Simulation summary

[r2SCAN meta-GGA] bct C (space group I4/mmm): volume = 5.9 A^3/atom; vs experimental value: C (Fd-3m): volume = 5.67 Å³/atom (diffraction)
[r2SCAN meta-GGA] rock salt GeSe: volume = 22.0 A^3/atom; vs experimental value: GeSe (Pnma): volume = 22.57 Å³/atom (diffraction)
[GGA-PBE] cubic perovskite AgTaO3: volume = 12.8 A^3/atom; vs experimental value: AgTaO3 (R3c): volume = 12.10 Å³/atom (diffraction)
[GGA-PBEsol] γ-WO3: volume = 13.7 A^3/atom; vs experimental value: volume = 13.24 Å³/atom (diffraction)